Simulation summary

the rubidium copper titanium sulfide Rb2Cu2TiS4 (No. 132) was studied in HSEsol, where its formation energy equals -1.22 eV/atom.

Experimentally, Ni3P (I-4) has a formation enthalpy of -200.2 kJ/mol (298 K, relative to white phosphorus). tetragonal Ni3P was studied in r2SCAN, where its formation energy equals -0.43 eV/atom.

In the lab, Pb5Ge3O11 (P3) shows a volume of 16.95 Å³/atom (298 K, diffraction). Within r2SCAN, Pb5Ge3O11 (No. 143) is found to have a volume of 17.2 Å3/atom.

AlB2-type TbB2 was studied in r2SCAN0, where its formation energy equals -0.60 eV/atom.

Experimentally, InSb2S4Cl (C2/m) has a volume of 24.32 Å³/atom (293 K, diffraction). InSb2S4Cl (No. 12) was studied in BEEF-vdW, where its volume equals 26.5 Å3/atom.

Experimentally, MnYO3 (hexagonal, P63cm) has a saturation moment per atom of 0.04 μB (in a saturating field, average per Mn over oxygen-deficient strained film on Al2O3 with coexisting ferromagnetic and antiferromagnetic regions, SQUID magnetometry). hexagonal MnYO3 (No. 185) was studied in MS2 (remark: in its own antiferromagnetic order), where its magnetic moment per atom equals 0.00 μ_B/atom.

As measured, Cr2ZnS4 (Fd-3m) has a volume of 17.72 Å³/atom (diffraction). spinel Cr2ZnS4 (No. 227) was studied in r2SCAN0, where its volume equals 17.9 Å3/atom.

In the lab, BaBr2 (Pnma) shows a volume of 33.90 Å³/atom (diffraction). Within PET-OMat (a learned potential that was trained on PBE), at its own relaxed structure and not DFT's, orthorhombic BaBr2 (Pnma) is found to have a volume of 35.9 Å3/atom.

Experimentally, Na2S (Fm-3m) has a C44 of 21.3 GPa (antifluorite). antifluorite Na2S (No. 225) was studied in r2SCAN, where its c33 equals 57.9 GPa, its c44 equals 19.3 GPa and its c66 equals 19.3 GPa.

Within HSE06+D3, the barium nickel tantalum oxide Ba3NiTa2O9 (No. 164) is found to have a calculated band gap E_g of 4.91 eV.

As measured, MnRbF3 (Pm-3m) has an electronic permittivity of 2.09 (single crystal, infrared reflectivity at room temperature). Within PBEsol+U, perovskite MnRbF3 (No. 221) (remark: on the crystal relaxed again in that, with a U of 3.9 eV on Mn) is found to have an optical permittivity ε_opt of 2.45.

In experiments on Nd3Ni13B2 (P6/mmm), the Debye temperature is 285.9 K (calorimetric). the neodymium nickel boride Nd3Ni13B2 (No. 191) was studied in optB86b-vdW, where its speed of sound for longitudinal waves equals 5.45 km/s, its shear-wave speed equals 2.91 km/s and its Θ_D equals 411 K.

Experimentally, ZnCa2Si2O7 (P-421m) has a refractive index of 1.657 (at 589 nm, along c). Within B3LYP, ZnCa2Si2O7 (No. 113) (remark: of the electrons alone, at long wavelengths) is found to have a refractive index of 1.66 and a Δn of 0.00805.

Experiment gives BiVO4 (C2/c) a bulk modulus of 150 GPa. tetragonal zircon BiVO4 (I41/amd) was studied in LAK, where its compression modulus equals 120 GPa.

In the lab, Nd2Zr2O7 (Fd-3m) shows a formation enthalpy of -967.24 kcal/mol (298 K). Within LAK, Nd2Zr2O7 (Fd-3m) is found to have a formation energy of -3.78 eV/atom.

As measured, Hf2InC (P63/mmc) has a Debye temperature of 330 K (211 MAX phase, calorimetric). Hf2InC MAX phase (P63/mmc) was studied in r2SCAN, where its speed of sound for longitudinal waves equals 4.90 km/s, its shear-wave speed equals 2.98 km/s and its Θ_D equals 376 K.